ordered Al0.25In0.75P (space group P-43m) was studied in optB88-vdW, where its theoretical E_gap equals 1.2 eV. When Al0.25In0.75P (alloy, P63mc) is measured, the band gap is 2.05 eV (nanostructure, 300 K, cathodoluminescence).